Simulation summary

Nb2Ti (space group I4/mmm), (100) face, 11.4 Å thick film by HSEsol => calculated band gap 0.00 eV
MgGa5O8 (space group F-43m) by OFR2 => ΔH_f -1.96 eV atom⁻¹
D03 Fe3Ge, (110) face, 6.0 Å thick film by DFT-PBEsol => work function 4.78 eV
A15 Nb3Si (space group Pm-3n), nickel on the niobium site, 1 out of 24 by r2SCAN+rVV10 => electronic DOS in a window of about ±0.4 eV centered on the Fermi energy 0.844 states/eV per atom
Zn2AgSr3Ba3 (space group P31m), mercury on the zinc site, 1 out of 6 by DFT-PBEsol => electronic DOS in a window of about ±0.4 eV centered on the Fermi energy 1.179 states/eV per atom
Pd4InSb3 (space group Imm2), (010) face, 11.2 Å thick film by DFT-PBEsol => electronic DOS in a window of about ±0.2 eV centered on the Fermi energy 0.657 states/eV per atom
MnNiCa3O6 (space group R-3c) by DFT-PBEsol (remark: not the ground state) => median of the optical transition energies 5.180 eV
ZnNiCoTi (space group F-43m), (110) face, 10.2 Å thick film by r2SCAN+rVV10 => γ_surf 2.37 J/m²
WMoV2O10 (space group P-4) by PBEsol+DMFT => largest paramagnetic-state d-shell local moment at long times 0.891 μB, max. d-shell μ_inst 1.599 μB
Co2Cs4Se3SF2 (space group Cm) by r2SCAN+rVV10 (remark: doubtful: it includes the strain energy of another functional's geometry) => formation energy referenced to the P-3m1 phases of Cs2CoS2F and Cs2CoSe2F 3.678 meV per atom
ZrSeS (space group Imma) by DFT-PBEsol => ΔH_f -1.47 eV atom⁻¹
Cu3Si2 (space group R-3m), (10-11) face, 9.3 Å thick film by DFT (r2SCAN) => work function 4.60 eV
Pb5Sr3O8 (space group Cm) by hybrid DFT (HSE06) (remark: doubtful: it includes the strain energy of another functional's geometry) => formation energy referenced to the Pbcm phases of PbO and SrO 50.00 meV per atom
UAsTe (space group P4/nmm), (100) face, 4.1 Å thick film by DFT (LDA) => electronic DOS in a window of about ±0.2 eV centered on the Fermi energy 2.971 states/eV per atom, spin polarisation in the vicinity of the Fermi level 99.88 %, maximum spin magnetic moment on a single atom 1.110 μB
wurtzite-stannite HgAg2GeS4 by hybrid DFT (HSE06) => volumetric mass density 5.490 g cm⁻³, average nearest-neighbour interatomic distance 2.344 Å, a-axis lattice constant 7.838 Å, unit-cell edge length b 7.136 Å, lattice constant c 6.675 Å, mean Ge–neighbor distance (4 nearest neighbors) 2.227 Å; vs expt.: a = 8.025, b = 6.868, c = 6.596 Å (on the paper's own axes); HgAg2GeS4 (orthorhombic): density 5.629 g/cm³ (X-ray density)
BiInS (space group C2/m) by rVV10 => bulk modulus B_0 19 GPa
ZrTbSb (space group I4/mmm), (100) face, 4.2 Å thick film by DFT-PBEsol => work function 3.42 eV
4H-AgI (space group P63mc), sheet, 1 layer by rVV10 => calculated E_g (direct) 1.807 eV; vs expt.: bulk AgI (wurtzite, P63mc): band gap 2.8 eV (300 K)
Al2ScSi (space group I-4m2), (100) face, 9.7 Å thick film by PET-MAD-S 1.6 (machine-learned potential) => γ_surf 1.30 J/m²
PtTcO4 (space group P21/c) by DFT (r2SCAN) => volumetric mass density 9.092 g cm⁻³, average nearest-neighbour interatomic distance 1.944 Å, a-axis lattice constant 5.556 Å, unit-cell edge length b 4.499 Å, lattice constant c 5.578 Å, lattice parameter β (conventional cell) 110.7 deg
AuGaTe2 (space group P1) by PBE0 (remark: doubtful: the k-mesh, or the interpolation on it, may be too coarse) => calculated maximum bandgap in the neighbourhood of the Fermi energy 1.185 eV, calculated E_LUMO − E_HOMO 1.185 eV
Pd4PtSe8 (space group R-3m), neutral palladium vacancy (site 2 of 2), supercell size: 52 atoms, reference: pure elements by DFT (r2SCAN) => energy of formation 2.78 eV
Ti3Nb2CN4 (space group I4mm), neutral Ti vacancy (site 3 of 3), 50-atom cell by DFT-PBEsol => electronic DOS in a window of about ±0.4 eV centered on the Fermi energy 0.378 states/eV per atom
In3Zr3Sc (space group P63/m) by DFT (r2SCAN) => a-axis lattice constant 8.619 Å, lattice constant c 4.949 Å, volumetric mass density 6.917 g cm⁻³, average nearest-neighbour interatomic distance 2.981 Å, separation of the closest pair of atoms 2.951 Å
fergusonite lutetium niobate, (110) face, 14.0 Å thick film by hybrid DFT (HSE06) => calculated E_g (direct) 5.168 eV
CuAgCo (space group C2/m), (110) face, 10.1 Å thick film by DFT-PBEsol => work function 4.23 eV
Bi2Ti6P, (10-10) slab, around 12 Å in thickness, indices relative to the ordered structure's axes, outermost Ti exchanged for Zr by DFT (LDA) => work function 3.61 eV
SnZnBa (space group P63/mmc) by r2SCAN+SOC => electronic DOS in a window of about ±0.2 eV centered on the Fermi energy 0.193 states/eV per atom
Ti5Se4 (space group I4/m), (110) face, 20.3 Å thick film by hybrid DFT (HSE06) => electronic DOS in a window of about ±0.2 eV centered on the Fermi energy 0.469 states/eV per atom
Ag2TaHf5 (space group P-4m2) by PET-OMAD-S (machine-learned potential) => transverse sound velocity v_t of the polycrystalline aggregate 1.887 km s⁻¹, elastic Debye temperature θ_D 233.7 K
PdLa2Ca (space group Pnma) by PET-OMAD-S (machine-learned potential) (remark: without LO-TO splitting) => highest optical phonon frequency at Γ 169 cm-1
RhHfP (space group P31m), neutral rhodium-on-phosphorus antisite (next to 3 Hf and 6 Rh), supercell size: 27 atoms, reference: pure elements by hybrid DFT (HSE06) (remark: doubtful: it includes the strain energy of another functional's geometry) => energy of formation 2.16 eV